DFT results

| Formula | Space group | Case | Functional | Remark | Result | experimental value |
|---|---|---|---|---|---|---|
| PtCdF6 | R-3 | - | DFT-r2SCAN | without LO-TO splitting | top optical phonon 613 cm⁻¹ | - |
| CaIrN | P42/mmc | - | DFT-PBEsol | - | bulk modulus 115 GPa | - |
| Y2S2Te | P-3m1 | - | MACE-MPA-0 (machine-learned potential) | - | bulk modulus 62 GPa | - |
| ZrSnSe4 | P2/m | - | rev-vdW-DF2 | - | density of states within about 0.2 eV of the Fermi level 0.309 states/eV per atom | - |
| Pd2Cu2Zn | I4/mmm | in the Pd2Au2Zn lattice | PET-OMat-S (machine-learned potential) | - | lowest optical phonon at the zone centre (negative if imaginary) 60.34 cm⁻¹ | - |
| Ag5Pd | P-62m | in the Ag5In lattice | optB88-vdW | - | density of states within about 0.2 eV of the Fermi level 0.289 states/eV per atom | - |
| AgIn2NiBiSb | C2 | pressure: 4 GPa | DFT-HSE06 | - | density of states within about 0.2 eV of the Fermi level 0.392 states/eV per atom | - |
| Ta2VGe6 | C222 | - | r2SCAN+rVV10 | - | density of states within about 0.2 eV of the Fermi level 0.425 states/eV per atom | - |
| Zr4O2SbS | P-6m2 | on the lattice of Zr4C2SbS | DFT-r2SCAN | - | density of states within about 0.2 eV of the Fermi level 0.597 states/eV per atom | - |
| BiSeCl | P3m1 | - | rVV10 | - | volume 30.2 Å³ per atom | - |
| KScTe2 | P-3m1 | - | DFT-PBEsol | - | energy of formation -1.24 eV per atom | - |
| chalcopyrite MgSiP2 | - | uniaxially strained by -0.75% along [001] | DFT-PBEsol | - | energy relative to the unstrained cell 0.110 meV/atom; uniaxial stress, positive in tension -0.220 GPa | - |
| Sr2NI | P63/mmc | at 0.5 GPa | DFT (LDA) | - | calculated smallest direct gap 1.948 eV | - |
| WSeTe | C2/m | (100) plane strained biaxially by -1% | r2SCAN+D3(BJ) | - | lattice constant a 15.06 Å; lattice constant b 3.323 Å; lattice constant c 6.171 Å; density 9.200 g/cm³; mean distance to the nearest neighbour 2.608 Å; shortest distance from Te to its first shell of neighbours 2.814 Å | - |
| Cd2PtAg | P4/mmm | in the Mg2PtAg lattice | DFT-HSE06 | - | calculated band gap 0.00 eV | - |
| FeNi2Cu | P4/mmm | in the FePd2Cu lattice | DFT-HSE06 | - | net moment 1.21 μB per atom | - |
| KCuC2 | C2/m | - | DFT-PBEsol | doubtful: it relaxed to a cell whose proportions differ from the given one's by over 8% | static permittivity 6.6 | - |
| Mg2Y2Ag3Au | I4mm | - | DFT-HSE06 | - | calculated band gap 0.00 eV | - |
| NbSe2 | P63/mmc | - | GFN1-xTB (tight binding) | - | volume 17.3 Å³ per atom | NbSe2 (P-6m2): volume 22.24 Å³/atom (diffraction) |
| AuAl | P6/mmm | - | MACE-MPA-0 (machine-learned potential) | - | lowest optical phonon at the zone centre (negative if imaginary) -64.76 cm⁻¹ | - |
| SrLaIr | P3m1 | - | DFT-PBEsol | - | lowest optical phonon at the zone centre (negative if imaginary) 85.06 cm⁻¹; resistivity from phonons at 300 K (in the basal plane) 44.04 μΩ cm; resistivity from phonons at 300 K (along c) 42.73 μΩ cm; electron-phonon coupling constant λ 0.196; electrons' mean free path at 300 K 9.804 nm | - |
| Hf3ZrN | Pm-3m | - | DFT-HSE06 | - | bulk modulus 150 GPa | - |
| Mg3Zr | Cmmm | - | DFT-HSE06 | - | density of states within about 0.2 eV of the Fermi level 0.579 states/eV per atom; mean Fermi velocity 5.130 10⁵ m/s | - |
| CsSrScI6 | P312 | - | DFT-PBEsol | - | energy of formation -1.67 eV per atom | - |